TaMo5 (space group #10) / r2SCAN+SOC / N(E) within ~0.4 eV of EF: 0.489 states/eV per atom
L12 FePt3 (space group #221), uniaxially strained by +3% along [110] / MACE-MPA-0 (machine-learned potential) (remark: not the ground state) / strain-induced change in total energy: 9.486 meV atom⁻¹ / applied uniaxial stress (σ > 0 for tension): 6.221 GPa
ordered In0.375Ga0.625P0.25As0.75 (space group #160), +1.6% (0001) biaxial strain / GW (G0W0@r2SCAN) / computed band gap Eg: 0.71 eV
CoB (space group #62), -3% (010) biaxial strain / r²SCAN (remark: without LO-TO splitting) / highest phonon wavenumber at q = 0 (without LO–TO splitting): 719 cm⁻¹
Mo2Cu3Ag3 (space group #38) / BLYP (remark: doubtful: it includes the strain energy of another functional's geometry) / formation energy: 0.61 eV atom⁻¹
SrAgBi (space group #109), external pressure of 1 GPa / HSE / N(E) within ~0.2 eV of EF: 0.105 states/eV per atom
Nb4S3Se5 (space group P3m1) / rVV10 (remark: without LO-TO splitting) / highest phonon wavenumber at q = 0 (without LO–TO splitting): 347 cm⁻¹
Lu2S2O6ClF (space group Pm) / r²SCAN (remark: doubtful) / electron effective mass m*: 1.27 m₀
KLaSe2 (space group #194) / BEEF-vdW / bulk modulus B: 31 GPa
WRu (space group P42/mmc) / r2SCAN+SOC / N(E) within ~0.2 eV of EF: 1.164 states/eV per atom
Mo3Pt (space group P2/m) / BEEF-vdW / volume per atom: 15.9 Å3/atom; vs observed: Mo3Pt (Pm-3n): volume 15.50 Å³/atom (diffraction)
ordered Rb0.8Li0.2H (space group #166) / HSE / computed Eg^dir: 3.890 eV / hole conductivity effective mass (directional harmonic mean): 1.443 m₀